DFT results

According to DFT-LDA, RbScO2 [#122] (at 3 GPa) has a computed direct gap Eg,dir of 3.655 eV. According to HISS, ordered AlP0.5Sb0.5 [#26] (+1.2% uniaxial strain along [001]) has a computed direct gap Eg,dir of 1.753 eV. According to GGA-PBEsol, ordered Mg0.5Zn0.5O [#141] (at 2.5 GPa) has a computed direct gap Eg,dir of 3.265 eV. In experiments on Mg0.5Zn0.5O (alloy, P63mc), the band gap is 4.5 eV (film). At the r2SCAN meta-GGA level, Li4HF3 [#221] (+0.75% shear strain between [110] and [001]) shows a computed direct gap Eg,dir of 7.869 eV. At the HLE17 level, ZnS (zinc monosulfide) [#186] (+3% biaxial strain in the (0001) plane) shows a computed direct gap Eg,dir of 2.950 eV. In the lab, unstrained ZnS (zincblende, F-43m) shows a band gap of 3.54 eV (300 K, direct). According to DD-RSH-CAM, SrWO4 (strontium tungsten oxide) [#13] has a computed direct gap Eg,dir of 6.248 eV. At the HSE06 hybrid DFT level, ordered Hg0.5Zn0.5Se [#115] (at 1.5 GPa) shows a computed direct gap Eg,dir of 0.959 eV. According to DD-r2SCANH, Ba5P4 [#64] has a computed direct gap Eg,dir of 1.996 eV. At the HSE06 hybrid DFT level, YSbO4 [#14] shows a computed direct gap Eg,dir of 4.054 eV. At the GGA-PBEsol level, Ba2LaTaO6 [R-3] (+2.4% biaxial strain in the (10-10) plane) shows a computed direct gap Eg,dir of 3.699 eV. At the HSE06 hybrid DFT level, BaTiS3 (barium titanium trisulfide) [#99] shows a computed direct gap Eg,dir of 1.249 eV. When BaTiS3 (hexagonal, P63cm) is measured, the band gap is 0.3 eV (approximate value). At the DD-r2SCANH level, HgSnF6 [#148] (on the lattice of HgPbF6) shows a computed direct gap Eg,dir of 7.396 eV. According to HSE06 hybrid DFT, SrGaScS4 [#125] has a computed direct gap Eg,dir of 3.671 eV, a harmonic average of the effective mass of holes over crystal directions of 1.415 m0, a G_VRH of 16.95 GPa, a Hill Young's modulus EH of 43.61 GPa, an elastic stiffness coefficient c11 of 53.19 GPa and an elastic stiffness coefficient c12 of 17.21 GPa. At the HSE06 hybrid DFT level, CuAlSe2 (copper aluminum selenide) [#84] shows a computed direct gap Eg,dir of 4.063 eV. Experiment gives CuAlSe2 (I-42d) a band gap of 2.67 eV (295 K). According to HSEsol, RbBeSb [#187] has a computed direct gap Eg,dir of 1.438 eV. At the HSE12 level, Sc2GeO5 [#36] shows a computed direct gap Eg,dir of 6.011 eV. At the HSE06 hybrid DFT level, Ca2BiNbO6 [#148] shows a computed direct gap Eg,dir of 3.116 eV. According to DD-RSH-CAM, Mg3BN3 (magnesium boronitride) [#123] (started as P4/mmm) has a computed direct gap Eg,dir of 2.103 eV. At the HISS level, Cu3N [Pm-3m] (+2.25% biaxial strain in the (001) plane, other dimensions held) shows a computed direct gap Eg,dir of 2.144 eV, an elastic strain energy of 12.45 meV atom⁻¹ and an average in-plane normal stress (+ tensile, − compressive) of 6.019 GPa. When Cu3N (cubic anti-ReO3, Pm-3m) is measured, the smallest direct gap is 1.68 eV (film, 300 K, FTIR transmission and reflection). At the HSE06 hybrid DFT level, Cs2Na2HgSb2 [#166] (on the lattice of Cs2Na2HgAs2) shows a computed direct gap Eg,dir of 1.655 eV. At the r2SCAN meta-GGA level, YSbO2F2 [#115] shows a computed direct gap Eg,dir of 2.861 eV. At the HSEsol level, Al3PAs2 [#186] shows a computed direct gap Eg,dir of 2.597 eV. According to MN12-SX, CaPbF6 (calcium hexafluoroplumbate(IV)) [#148] has a computed direct gap Eg,dir of 5.218 eV. According to HSE06 hybrid DFT, Zn3SbI3 [#6] has a computed direct gap Eg,dir of 1.880 eV. At the HSE06 hybrid DFT level, Te3SeO8 [C2] shows a computed direct gap Eg,dir of 4.180 eV. At the DD-PBE0+SOC level, MgZn5S6 [#156] shows a computed direct gap Eg,dir of 3.737 eV. According to DFT-LDA, LiAuAl2S4 [#82] has a computed direct gap Eg,dir of 2.114 eV. At the r2SCAN0 level, NaYW2O8 [#82] shows a computed direct gap Eg,dir of 6.693 eV. At the evGW@r2SCAN level, Sr3Ga3Ge2SbO14 [#150] (+3% biaxial strain in the (0001) plane, other dimensions held) shows a computed direct gap Eg,dir of 5.990 eV. According to HSE06 hybrid DFT, ordered MgSe0.4Te0.6 [#160] has a computed direct gap Eg,dir of 2.626 eV. According to PBE0, ordered Mg0.4Zn0.6O [#160] has a computed direct gap Eg,dir of 3.779 eV. In experiments on Mg0.4Zn0.6O (alloy, wurtzite, P63mc), the optical gap is 4.35 eV (film, 298 K, approximate, excitonic absorption edge, barrier layers, optical transmittance). At the HSE06+D3(BJ) level, 4H-stannic sulfide (+1.5% biaxial strain in the (0001) plane) shows a computed direct gap Eg,dir of 2.385 eV. As measured, unstrained SnS2 (CdI2 type, P-3m1) has a smallest direct gap of 2.88 eV (single crystal, forbidden direct transitions, optical absorption).